Computed values

ordered SnS1.5Se0.5 [#26], 2D sheet, 2 layers by r2SCAN+rVV10 => calculated minimum direct band gap 1.236 eV
AlInN4Sc2 [#156], (11-20) slab, 6.9 Å film by HSEsol => calculated minimum direct band gap 2.550 eV
CdSeTeZn [#160], (11-20) slab, 10.5 Å film by DFT (PBE) => calculated minimum direct band gap 1.341 eV
tetragonal BiClO [#129], 2D sheet, 1 layer by HSE06@PBE => calculated minimum direct band gap 4.713 eV [measured: bulk BiClO (P4/nmm): smallest direct gap = 3.5 eV (298 K, optical absorption)]
HfO2, (001) surface slab, about 8 Å thick, with S for the outermost O by hybrid DFT (HSE06) => calculated minimum direct band gap 3.137 eV
Sb4Se3Te3 [Cm], sheet, 2 layers by HSE06@PBE => calculated minimum direct band gap 0.647 eV
wurtzite AlP [P63mc], (11-20) surface, 15.5 Å film by hybrid DFT (HSE06) => calculated minimum direct band gap 2.643 eV [measured: bulk AlP (zincblende, F-43m): smallest direct gap = 3.63 eV (4 K, optical)]
Ga2AlSb3 [C2221], (110) surface, 5.8 Å film by HSE06@PBE => calculated minimum direct band gap 0.934 eV
SeZn, (110) slab, 8.0 Å film by DFT (PBE) => calculated minimum direct band gap 1.964 eV [measured: bulk SeZn (cubic, F-43m): band gap = 2.67 eV (300 K)]
3R-MoSSe [#160] by PBE+D3(BJ) => calculated minimum direct band gap 1.628 eV
β-TaNO [P21/c], (001) surface, 7.6 Å film by DFT (PBE) => calculated minimum direct band gap 1.891 eV [measured: bulk TaNO (P21/c): smallest direct gap = 2.67 eV (powder, optical)]
Mo2S6W [#8] by HSE06@PBE => calculated minimum direct band gap 1.955 eV
β-ClCs, (001) slab, 13.8 Å film by DFT-LDA => calculated minimum direct band gap 4.482 eV [measured: bulk ClCs (Pm-3m): band gap = 8.3 eV]
Bi5SbSeTe8 [#8] by r2SCAN+rVV10 => calculated minimum direct band gap 0.238 eV
tetragonal HfO3Sr [#140] by HSE06@PBE => calculated minimum direct band gap 6.005 eV [measured: HfO3Sr (Pnma): band gap = 6.1 eV (film, spectroscopic ellipsometry)]
Al2O3 [#148], (11-20) slab, 7.2 Å film by PBE0@PBE => calculated minimum direct band gap 6.089 eV [measured: bulk Al2O3 (α, R-3c): band gap = 8.8 eV (300 K)]